Computed values

Calculations on FeRuIrGe in F-43m with DFT-r2SCAN yield a ΔHf of -0.21 eV/atom.
Calculations on Li2VO3(OH) in P2_1 with r2SCAN+rVV10 yield a ΔHf of -2.25 eV/atom.
With HSE06+D3, we obtain for (NH4)8MnO4(IO4)7 in P-4 a ΔHf of -0.42 eV/atom.
Calculations on Li2WO4·H2O in Pna2_1 with DFT-r2SCAN yield a ΔHf of -1.98 eV/atom.
With r2SCAN+rVV10, we obtain for CuBSe2 in P-4m2 a ΔHf of -0.09 eV/atom.
With r2SCAN+rVV10, we obtain for NaMoSeS in P-1 a ΔHf of -0.98 eV/atom.
Calculations on CsTi9Sn3Bi4 in P-6m2 with r2SCAN+rVV10 yield a ΔHf of -0.34 eV/atom.
With DFT-r2SCAN, we obtain for GaAlO2 in Pna2_1 a ΔHf of -2.29 eV/atom.
With r2SCAN+U, we obtain for KFeO2 in C2/c a ΔHf of -1.63 eV/atom. Experimentally, KFeO2 (Pbca) has a formation enthalpy of -691 kJ/mol (298 K, thermochemical tables).
Calculations on SrCa2P2 in P-3m1 with LAK yield a ΔHf of -1.32 eV/atom.
With r2SCAN+rVV10, we obtain for Pb2PtSn3O12 in Cmmm a ΔHf of -1.41 eV/atom.
With r2SCAN+rVV10, we obtain for Ti2CBi in P63/mmc a ΔHf of -0.64 eV/atom.